TaV4 in C2/m, (110) surface plane, 4.1 Å thin film by PBE => mean distance to the nearest neighbour 2.338 Å, distance between the film's outermost nuclei 2.797 Å, shortest distance between two atoms 2.266 Å
CsCl-type ZrRu, palladium-for-ruthenium substitution, substitution level 1/16 by PBEsol => lattice constant a 3.236 Å, mean distance from the doped site to its 8 nearest neighbours 2.825 Å, change in volume per atom 0.411 %
CuGaSSe in I212121, mercury-for-gallium substitution, substitution level 1/8 by PBE => lattice constant a 5.524 Å, lattice constant b 5.551 Å, lattice constant c 11.16 Å, mean distance from the doped site to its 4 nearest neighbours 2.601 Å, change in volume per atom 1.516 %
NaCl-type NaBr, (001) surface plane, 11.9 Å thin film by HSE06@PBE => electron affinity 1.82 eV [expt.: NaBr (Fm-3m): electron affinity 0.4 eV (experimental parameter quoted from the review by Poole et al.)]
AlIn3Ga2P2Sb4 in C2 by r2SCAN => mean distance from In to its 4 nearest neighbours 2.699 Å, mean distance from Al to its 4 nearest neighbours 2.544 Å
ordered W0.4Mo0.6N in P-6m2, neutral antisite tungsten on the molybdenum sublattice (site 1 of 2), 40-site supercell, all Δμ = 0 relative to the elemental phases by LAK (remark: doubtful: it includes the strain energy of another functional's geometry) => formation energy 0.55 eV
ordered Si0.5Ge2.5N4 in Pm, neutral antisite silicon on the germanium sublattice (site 4 of 5), 28-site supercell by PBEsol => mean outward shift of the defect site's first shell of neighbours -0.080 Å, largest shift of a host atom 0.089 Å
RhCo in P-6m2, (11-20) surface plane, 6.5 Å thin film by PBEsol => work function 4.55 eV
Hf3Ge3N8 in Imm2, oxygen-for-nitrogen substitution (next to 2 Ge and 2 Hf), substitution level 1/16 by PBE (remark: doubtful: it includes the strain energy of another functional's geometry) => substitution energy -2.50 eV
hexagonal close-packed Lu, (0001) surface plane, 16.4 Å thin film by PET-OMAD-S (machine-learned potential) => surface energy 1.20 J/m²
HfNb2Zr3C3N3 in P31m by PBE => bulk modulus 251 GPa
ordered Mg0.5Zn0.5O in P3m1, neutral lithium at an interstitial site, biaxially strained by +1.5% in the (0001) plane, supercell of 36 atoms, pure-element chemical potentials by r2SCAN (remark: doubtful: it includes the strain energy of another functional's geometry) => formation energy 1.06 eV